Simulation summary

Calculations on tetragonal La3SnSi [I4/mcm] with r2SCAN+rVV10 yield a mean atomic volume of 30.1 Å3/atom.

Calculations on a (110)-oriented cubic ordered InAs0.875P0.125 surface [F-43m] with r2SCAN+rVV10 yield an EA (semi-local DFT) of 4.72 eV and an ionization potential (semilocal DFT) of 5.10 eV.

With r2SCAN+rVV10, we obtain for tetragonal PrMnO4 [I4_1/amd] an electron density-of-states effective mass of 8.28 mₑ, a hole density-of-states effective mass of 7.92 mₑ, a closest approach in energy of the next band to the lowest conduction band in the vicinity of the CBM of 0.34 eV, an electron effective mass in the lightest direction of 3.51 mₑ, a heaviest principal electron mass of 8.57 mₑ and a magnitude of the exchange splitting of the conduction band edge of 0.00 eV.

With PBEsol, we obtain for a (131)-oriented monoclinic Sc6AsSe5 surface [C2/m] a workfunction of 3.28 eV.

With r2SCAN, harmonic, we obtain for rhombohedral CaGa2Sb2O7 [R32] a softest optical mode frequency at the Γ point (r2SCAN, negative for an unstable mode) of 40 cm^-1, a maximum Γ-point phonon frequency ω_max (r²SCAN, no non-analytic term correction) of 874 cm^-1, a lowest wavenumber of the cell-doubling phonons calculated with r2SCAN (negative if imaginary) of 27 cm^-1, an upper limit of the r2SCAN phonon spectrum of 895 cm^-1, a mode-averaged phonon frequency ω_avg from the r2SCAN meta-GGA of 336 cm^-1 and a high-to-low edge ratio of the lowest-lying vibrational band gap at the r2SCAN level (1 if no gap opens) of 1.67.

With r2SCAN, we obtain for monoclinic Ti2CuSi2 [C2/m] a mean atomic volume of 14.2 Å3/atom.

With r2SCAN+rVV10, we obtain for monoclinic ZrMo2O8 [C2/c] a vertical energy gap from the conduction band edge to the next band up of 0.23 eV, a minimum splitting between the top two valence bands near the VBM of 0.00 eV, a lowest hole effective mass in any crystal direction of 2.30 mₑ, a hole effective mass in the heaviest direction of 5.59 mₑ, an energy separation between the VBM and the opposite-spin valence band edge of 0.00 eV and a splitting between the top two valence bands at the VBM of 0.06 eV.

With r2SCAN, we obtain for the (01-18) surface of ScFeCo2 [R-3m] a workfunction of 3.94 eV.

With RPBE, we obtain for a (110)-oriented σ-Nb2Al surface a H adsorption energy (RPBE) of -0.94 eV, a DFT-RPBE OH adsorption energy of -1.787 eV and a RPBE adsorption energy of H relative to that of OH of 0.85 eV.

With r2SCAN+U+rVV10, we obtain for orthorhombic NiSc4O8 [Cmmm] a heat of formation of -2.87 eV atom⁻¹.

Calculations on cubic ScRh3B [Pm-3m] with r2SCAN yield a mean atomic volume of 13.7 Å3/atom. Experimentally, it has a volume of 13.56 Å³/atom (diffraction).

Calculations on interstitial selenium in tetradymite-type Bi2TeSe2 with the study of a defect in HSE06 (with r2SCAN+rVV10's lattice and size correction) yield a donor level below the CBM (HSE06) of 0.78 eV, a defect acceptor charge transition level (CTL) relative to EV from the HSE06 hybrid functional of 1.10 eV and a HSE06-calculated depth ΔE of the deepest defect level from the closer of Ec and Ev of 0.38 eV.

Calculations on orthorhombic Ca3Cu12MgSn16O48 [Fmm2] with HSE06 (remark: the magnetic order is undecided) yield a maximum magnetic moment on an individual atom of 0.74 μB, a saturation magnetisation μ_0M_s of 0.16 T and a magnetic energy difference ΔE = E_other − EFM (lowest-energy other order) of 0.0 meV per magnetic atom.

Calculations on a (310)-oriented orthorhombic Nb6C5 surface [Pmmm] with r2SCAN yield an Ead of O using r²SCAN of -2.159 eV.

With r2SCAN, we obtain for triclinic La5C2Cl9 [P-1] a theoretical density of 4.31 g/cc, a signed distance to the hull of all other phases (positive above) of -29 meV/atom and a cohesive energy Ec of 5.21 eV atom⁻¹.

With DD-r2SCANH with spin-orbit coupling, we obtain for orthorhombic In3AsO7 [C222_1] an Eg^dir − Eg (DD-r2SCANH) of 0.25 eV.